CoNiSi2 (110) [Pmm2, no. 25], film 4.3 angstroms in thickness by r2SCAN+rVV10 => total magnetic moment per atom 0.24 μB/atom
ordered Sn0.25Si0.5Ge0.25O2 [P2, no. 3] by DFT-PBEsol => mean electronic dielectric constant ε∞ 4.071, orientationally averaged refractive index in the long-wavelength limit 2.018
Ir2P [Fm-3m] by DFT (r2SCAN) (remark: doubtful: it includes the strain energy of another functional's geometry) => enthalpy of formation -0.46 eV atom⁻¹
SiGe [Cm] by DFT-PBEsol => lattice parameter a 17.09 Å, b-axis length 3.936 Å, unit-cell edge length c 7.866 Å
Pb [Fm-3m] by DFT-PBEsol => volume 30.0 Å³/atom; vs expt.: volume = 30.32 Å³/atom (diffraction)
Cu3Au-type Ni3Mn, Cu dopant on a Mn site (Cu_Mn), 1-in-8 replacement by DFT-PBEsol => lattice parameter a 3.500 Å, average distance from the impurity site to the 12 nearest atoms 2.476 Å, atomic volume change ΔΩ/Ω0 -0.368 %
CoAl3 [P4/mmm, no. 123], neutral Co vacancy (V_Co), 32-site supercell, μ_Co at the Co-rich limit by WC (remark: doubtful: it includes the strain energy of another functional's geometry) => ΔEf 1.43 eV
Mn3O4 [I41/amd, no. 141], Cu dopant on a Mn site (Cu_Mn) (site 1 of 2), 1-in-12 replacement by revPBE (remark: not the ground state) => M_tot per cell 46 μ_B, largest atomic spin magnetic moment 4.477 μ_B
Sr2ZrRuO6 [I4/m, no. 87], N dopant on an O site (N_O) (6-fold site), doped with 16.7% nitrogen by DFT (r2SCAN) => electronic density of states near the Fermi level (within about 0.4 eV) 0.126 states/eV per atom, near-EF spin polarization 58.35 %, M_tot per cell 2.962 μ_B, largest atomic spin magnetic moment 1.771 μ_B
In (110) [Im-3m, no. 229], film 7.9 angstroms in thickness by DFT-PBEsol => electronic density of states near the Fermi level (within about 0.2 eV) 0.510 states/eV per atom
B2PN, 2D sheet by DFT (LDA) => mean 2D Young's modulus 182.7 N/m
tetragonal Cu2HgI4 (101), film 5.4 angstroms in thickness by DFT (r2SCAN) => avg. NN distance rNN 2.553 Å, slab thickness d between the centres of the outermost atoms 4.478 Å, closest atom–atom distance 2.509 Å
ScNi2Al3 [P-3m1, no. 164] by DFT-PBEsol => incompressibility 121 GPa
In3GaPSb3 [Pmm2], neutral Sb vacancy (site 1 of 3), 32-atom cell, from the pure elements by DFT-PBEsol => ΔEf 2.07 eV
SnSi3CGe3 (010) [Cm, no. 8], film 9.6 angstroms in thickness by DFT-PBE (remark: doubtful: it includes the strain energy of another functional's geometry) => γ_surf 1.01 J m-2
InB2N3 [P3m1, no. 156], Ge dopant on an In site (Ge_In) (site 2 of 2), 1-in-8 replacement by DFT-PBEsol => ΔE_sub -1.99 eV
NbW3S8 [Pmm2, no. 25], neutral S vacancy (V_S) (site 3 of 4), simulation box of 24 atoms by r2SCAN+D3(BJ) => electronic density of states near the Fermi level (within about 0.4 eV) 0.201 states/eV per atom
Sn2GeSi3N8 [Pm], neutral Si-on-Sn antisite (site 2 of 2), 28-atom cell by mBJ => computed widest gap in the density of states around EF 3.205 eV, computed E_LUMO − E_HOMO 3.205 eV
ordered Zr0.5Ti0.5SiGe [P2, no. 3] by PET-OMat-S (machine-learned potential) => volume 16.5 Å³/atom
K2WCl6 (dipotassium hexachlorotungstate) [Fm-3m, No. 225], Rb substitutional on K, 1-in-8 replacement by DFT-PBE => ΔE_sub -0.12 eV
ordered GeS0.5Se1.5 [C2, no. 5], As dopant on a Se site (As_Se) (site 1 of 2), doped with 16.7% arsenic by HSE06@PBE => computed widest gap in the density of states around EF 0.836 eV, computed E_LUMO − E_HOMO 0.836 eV, M_tot per cell 1 μ_B, largest atomic spin magnetic moment 0.268 μ_B
MgLiSn [F-43m, no. 216] by r2SCAN+D3(BJ) => electronic density of states near the Fermi level (within about 0.2 eV) 0.394 states/eV per atom, mean magnitude of the group velocity on the Fermi surface 8.777 10⁵ m/s
Cu12AlZnBi2 [P-6m2, no. 187] by AM05 => electronic density of states near the Fermi level (within about 0.4 eV) 0.313 states/eV per atom
Au2InGa2 [P63/mmc, no. 194], Cd dopant on a Ga site (Cd_Ga), doped with 8.33% cadmium by DFT-PBEsol => electronic density of states near the Fermi level (within about 0.4 eV) 0.324 states/eV per atom
TiO2 [Pnma], (001) surface, 18.0 Å film by SCAN => ionization potential 6.92 eV; vs expt.: TiO2 (P42/mnm): ionisation energy = 7.57 eV (single crystal, (001) face, UPS work function plus XPS valence-band edge)
AlBAs2 (11-20) [R3m, no. 160], film 7.4 angstroms in thickness by hybrid DFT (HSE06) => electron affinity χ 4.15 eV
Sn2GeSi5 [P1] by DFT-PBE => volume 24.4 Å³/atom
Bi3Se4 [R-3m], sheet, 2 layers by r2SCAN+rVV10 (remark: doubtful) => cleavage energy 0.28 J m-2
Sc2Ge2S5 [P-3m1, no. 164], 2D sheet, thickness of 2 layers by DFT-PBE => ionization potential 5.94 eV
ordered Ga0.5Al0.5P0.5Sb0.5 [I212121, no. 24], Ge dopant on a P site (Ge_P), doped with 25% germanium by AM05 => computed E_LUMO − E_HOMO 0.000 eV
NiCu3 [Pmmm] by DFT-PBEsol (remark: doubtful) => electronic density of states near the Fermi level (within about 0.2 eV) 0.537 states/eV per atom
Th2O2SeS [P4mm] by SevenNet-0 (machine-learned potential) => volume 18.7 Å³/atom